Computed values

- InTe (space group I4/mcm): PBE volume 33.6 Å³ per atom; vs experiment: InTe (Fm-3m): volume = 29.22 Å³/atom (diffraction)
- Ca1 O6 Pb1 Sn2 (space group P4/mmm), under 10 GPa pressure: PET-OMat-S (machine-learned potential) volume 13.0 Å³ per atom
- Y2BiO2 (space group I4/mmm), +0.75% biaxial strain in the (001) plane: LDA volume 19.2 Å³ per atom
- In4AlAs5 (space group Cm), +3% uniaxial strain along [010]: PBEsol volume 27.4 Å³ per atom
- Bi1 Fe1 O6 Pb2 (space group Fm-3m), under 5 GPa pressure: PET-OMat-S (machine-learned potential) (remark: not the ground state) volume 13.6 Å³ per atom
- ordered Ge0.25Si0.75O2 (space group P3m1): PBEsol volume 18.3 Å³ per atom
- ordered Hf0.5Zr0.5O2 (space group I41/a), +4.5% equibiaxial strain in (001): SevenNet-l3i5 (machine-learned potential) volume 12.2 Å³ per atom
- titanium aluminide (space group P-6m2), +3% equibiaxial strain in (0001): MEAM (force field) volume 17.4 Å³ per atom